DFT results

According to PBEsol, ZnGeAs2 in Aem2 has a cell volume per atom of 22.5 Å^3/atom. Experiment gives ZnGeAs2 (I-42d) a volume of 22.40 Å³/atom (diffraction).
According to PET-OMat-S (machine-learned potential), cobalt metastannate in No. 148 (-3% uniaxial strain along [0001]) has a cell volume per atom of 11.6 Å^3/atom.
At the PBEsol level, Li₈AgAuBr₆ in No. 71 shows a cell volume per atom of 19.9 Å^3/atom.
According to SevenNet-0 (machine-learned potential), FeAu₅Ag₂ in No. 139 has a cell volume per atom of 17.4 Å^3/atom.
At the PBEsol level, Sc₄CoRu₃C₈ in No. 121 (at 1.5 GPa) shows a cell volume per atom of 11.0 Å^3/atom.
According to GFN1-xTB (tight binding), Pd2Cu13 in P-1 has a cell volume per atom of 13.9 Å^3/atom.
At the r2SCAN level, Pb₃CdS₃Se in No. 160 shows a cell volume per atom of 25.6 Å^3/atom.
According to PBEsol, Mo₆Al₇ in No. 166 (+2% uniaxial strain along [0001]) has a cell volume per atom of 14.8 Å^3/atom.
According to PBEsol, HgZn3S2Se2 in R3m has a cell volume per atom of 22.2 Å^3/atom.
According to r2SCAN, Mg2Sc6O in Fm-3m (-2.4% biaxial strain in the (001) plane) has a cell volume per atom of 20.4 Å^3/atom.
According to LDA, WInOBr₄ in No. 12 has a cell volume per atom of 23.1 Å^3/atom.
According to Stillinger-Weber (force field), Hg₂SeTe in No. 115 (P-4m2 order with 67% unlike pairs) has a cell volume per atom of 30.8 Å^3/atom.
According to PET-OMat-S (machine-learned potential), Mg3ZnPb2S4Se2 in P1 has a cell volume per atom of 27.1 Å^3/atom.
At the r2SCAN level, Al₇PSb₆ in No. 119 (+1% uniaxial strain along [100]) shows a cell volume per atom of 28.2 Å^3/atom.
According to HSE06, W₃MoO₁₂ in No. 107 (+1% biaxial strain in the (110) plane) has a cell volume per atom of 14.1 Å^3/atom.
At the HSE06 level, Rb₂KNb₃O₉ in No. 156 (at 6 GPa) shows a cell volume per atom of 12.8 Å^3/atom.
According to HSE06, Cd5ZnS3Te3 in Cm has a cell volume per atom of 29.0 Å^3/atom.
At the PET-OMAD-S (machine-learned potential) level, Cr3C2 in P4/mbm (+0.5% biaxial strain in the (110) plane) shows a cell volume per atom of 8.3 Å^3/atom. Experiment gives unstrained Cr3C2 (Pnma) a volume of 9.02 Å³/atom (diffraction).
According to OFR2, Cr2CN in Pmmn has a cell volume per atom of 8.1 Å^3/atom.
At the HSE06 level, zinc orthotitanate in No. 139 shows a cell volume per atom of 11.0 Å^3/atom. Measurements on Zn2TiO4 (P4322) find a volume of 10.81 Å³/atom (diffraction).
According to vdW-DF-cx, PoSbBr in No. 156 has a cell volume per atom of 32.8 Å^3/atom.
At the PET-OMat-S (machine-learned potential) level, SrPdNiGa₅ in No. 44 shows a cell volume per atom of 18.6 Å^3/atom.
At the HISS level, TiRhPtCu in No. 47 (at 3 GPa) shows a cell volume per atom of 13.5 Å^3/atom.
According to r2SCAN, CsHBr₂ in No. 140 has a cell volume per atom of 35.0 Å^3/atom.
According to r2SCAN, SrMgSn2Se4 in Imma (Imma order with 46% unlike pairs) has a cell volume per atom of 27.0 Å^3/atom.
At the PBEsol level, nickel shows a cell volume per atom of 10.4 Å^3/atom. Measurements on it find a volume of 10.94 Å³/atom (diffraction).
At the PBEsol level, Ru₂NiAl in No. 225 (+0.5% biaxial strain in the (001) plane) shows a cell volume per atom of 12.6 Å^3/atom.
At the PBEsol level, Ga₄Al₂PSb₅ in No. 156 (+2.25% uniaxial strain along [1-100]) shows a cell volume per atom of 27.5 Å^3/atom.
According to MACE-MPA-0 (machine-learned potential), Ba₃SrAu₂O in No. 12 (+1% uniaxial strain along [010]) has a cell volume per atom of 33.5 Å^3/atom.
At the PBEsol level, CaMnF6 in R-3 shows a cell volume per atom of 14.4 Å^3/atom.
At the r2SCAN level, Si2GeC3 in Cm (Cm order with 36% unlike pairs) shows a cell volume per atom of 10.8 Å^3/atom.
According to r2SCAN, Sr₂Ca₂Sb₂Se in No. 139 has a cell volume per atom of 35.0 Å^3/atom.